Simulation summary

PBEsol run on TiO2-II (Pbcn) finished: density = 4.338 g/cm³, mean distance to the nearest neighbour = 1.874 Å, lattice constant a = 4.546 Å, lattice constant b = 5.501 Å, lattice constant c = 4.891 Å, mean distance from the Ti site to its 7 nearest neighbours = 2.132 Å [observed: density 4.39 g/cm³ (srilankite), a = 4.531, b = 5.501, c = 4.906 Å (powder, on the paper's own axes)]
PBEsol run on tetragonal AgCuAl2Se4 (I-4) finished: density = 4.956 g/cm³, mean distance to the nearest neighbour = 2.429 Å, lattice constant a = 5.717 Å, lattice constant c = 11.10 Å, mean distance from the Al site to its 4 nearest neighbours = 2.410 Å